| compound | symmetry | system | theory | remark | result | measured |
|---|---|---|---|---|---|---|
| bcc Fe | No. 229 | - | PBE | - | atomic volume 11 Å³ per atom | volume = 11.73 Å³/atom (diffraction) |
| PtTe2 | - | free-standing 2D crystal, +2.25% uniaxial strain along a shortest lattice vector, other dimensions held | PBE+SOC | doubtful | effective mass of electrons 0.21 m₀ | - |
| rhombohedral FeF3 | No. 167 | - | PBEsol | - | computed VBM–CBM gap 1.6 eV | - |
| ordered Si0.5Sn0.25Ge0.25 | No. 115 | - | r²SCAN | - | Debye temperature derived from elastic moduli 393.9 K | - |
| Ni2B | No. 140 | +2% biaxial strain in the (110) plane | PET-OMat-S (machine-learned potential) | - | elastic strain energy 8.876 meV/atom; average in-plane stress (tensile positive) 7.879 GPa | - |
| In2B2N3P | No. 38 | - | PBE | doubtful: it includes the strain energy of another functional's geometry | ΔEf 0.3 eV per atom | - |
| ordered Ta0.2Nb0.8N | No. 187 | - | WC | doubtful | N(E) within ~0.2 eV of EF 0.098 states/eV per atom | - |
| ordered PbHf0.5Zr0.5O3 | No. 99 | -0.8% biaxial strain in the (110) plane | PBEsol | - | elastic strain energy 1.873 meV/atom; average in-plane stress (tensile positive) -2.425 GPa | - |
| Mn3O4 | No. 43 | - | LAK | - | net spin moment 0.0 μB/atom | Mn3O4 (body-centred tetragonal, I41/amd): saturation moment per atom = 0.264 μB (0 K) |
| InTlAs2 | No. 123 | - | PW91 | doubtful: it includes the strain energy of another functional's geometry | ΔEf 0.1 eV per atom | - |
| ZrHfAl4C5 | No. 160 | - | AM05 | doubtful: it includes the strain energy of another functional's geometry | ΔEf -0.4 eV per atom | - |
| Zr2Ge2TeO | No. 99 | - | r²SCAN | - | atomic volume 19 Å³ per atom | - |
| HfCoO3 | No. 161 | on the lattice of MnHfO3 | PBE | - | net spin moment 0.0 μB/atom | - |
| BiMgCsH6 | No. 156 | - | GW (G0W0 from PBE) | - | computed VBM–CBM gap 4.7 eV | - |
| Ni6GeO8 | No. 186 | - | PBE+U | - | net spin moment 0.0 μB/atom | - |
| ZnPbTe2 | No. 140 | at 2 GPa | PBE | doubtful: the gap is so narrow that the bands may be crossed or inverted | computed direct gap Eg,dir 0.157 eV | - |